DFT results

| Compound | Symmetry | Case | Theory | Remark | Result | experiment |
|---|---|---|---|---|---|---|
| D022 NbPd3 | I4/mmm | +2.4% shear strain between [001] and [110] | BLYP | - | density of states within about 0.2 eV of the Fermi energy 0.500 states/eV per atom; average Fermi velocity 4.546 10⁵ m/s | - |
| Nb2IrCu | Pmm2 | on the lattice of Mo2IrCu | r2SCAN | - | density of states within about 0.2 eV of the Fermi energy 0.724 states/eV per atom; average Fermi velocity 3.859 10⁵ m/s; direction-averaged ω_p 5.214 eV; orientationally averaged ρλ figure of merit 8.769 10⁻¹⁶ Ω m² | - |
| LaAg | Pm-3m, no. 221 | - | PBEsol | - | density of states within about 0.2 eV of the Fermi energy 1.071 states/eV per atom; average Fermi velocity 4.671 10⁵ m/s; G_Hill 13.82 GPa; polycrystalline Young's modulus (Hill) 38.39 GPa; C11 65.70 GPa; C12 53.60 GPa | C11 = 60.3 GPa (270 K, elastic constant measurement), C12 = 43.2 GPa (270 K, elastic constant measurement) |
| AlBNSb | R3m, no. 160 | using the AlBNAs cell parameters | PBEsol | - | density of states within about 0.2 eV of the Fermi energy 0.146 states/eV per atom; average Fermi velocity 6.723 10⁵ m/s | - |
| TaVC2 | P-6m2, no. 187 | - | r²SCAN+SOC | - | density of states within about 0.2 eV of the Fermi energy 0.538 states/eV per atom; average Fermi velocity 4.622 10⁵ m/s | - |
| ε-ZrH2 | I4/mmm, no. 139 | - | PBEsol | - | density of states within about 0.2 eV of the Fermi energy 0.193 states/eV per atom; average Fermi velocity 4.548 10⁵ m/s; direction-averaged ω_p 3.732 eV; bare in-plane plasma frequency ω_p,ab 3.643 eV; c-axis Drude plasma frequency 3.906 eV; orientationally averaged ρλ figure of merit 19.39 10⁻¹⁶ Ω m² | - |
| TiMo2 | P-3m1, no. 164 | - | PBE+SOC | - | density of states within about 0.2 eV of the Fermi energy 1.029 states/eV per atom; average Fermi velocity 3.964 10⁵ m/s | - |
| WMo3 | P4/mmm | - | PBE | doubtful | density of states within about 0.2 eV of the Fermi energy 0.519 states/eV per atom | - |